formula, symmetry, system, theory, atomic volume [A^3/atom], experiment
CoNiCu3, Imm2, at 5 GPa, EAM (force field), 11.1, -
Ir3Si, Fm-3m, -, DFT (r2SCAN), 14.2, -
orthorhombic GaY3Se2, Immm, P = 3 GPa, PET-MAD-S 1.6 (machine-learned potential), 24.0, -
monoclinic C4H2N2O4, P2_1/c, -, rVV10, 9.7, "volume 10.12 Å³/atom (293 K, diffraction)"
hexagonal MoCrB4, P6/mmm, -, PET-OMat-S (machine-learned potential), 8.2, -
Ru, -, +0.75% [11-20] uniaxial strain, DFT (r2SCAN), 13.6, unstrained Ru (P63/mmc): volume 13.57 Å³/atom (diffraction)
rhombohedral In7P4As3, R3m, -, DFT (PBEsol), 26.6, -
trigonal Ga2Cu2YBa, P-3m1, +1.2% [1-100] uniaxial strain, PET-OMat-S (machine-learned potential), 23.2, -